- PtZrTiS6, sheet: DFT-PBE calculated VBM–CBM gap 0.92 eV
- Pb2SSe (space group R-3m), at 0.5 GPa: DFT-PBEsol (remark: doubtful: the gap is so narrow that the bands may be crossed or inverted) calculated VBM–CBM gap 0.14 eV; vs experiment: PbS0.5Se0.5 (alloy, Fm-3m) at ambient pressure: band gap 0.33 eV (300 K)
- TlKI2 (space group P-3m1, No. 164): DFT-PBE calculated VBM–CBM gap 2.91 eV
- defect chalcopyrite CdIn2Se4 (space group I-4): PBE0@PBE calculated VBM–CBM gap 2.31 eV; vs experiment: band gap 1.3 eV (β, indirect, absorption edge)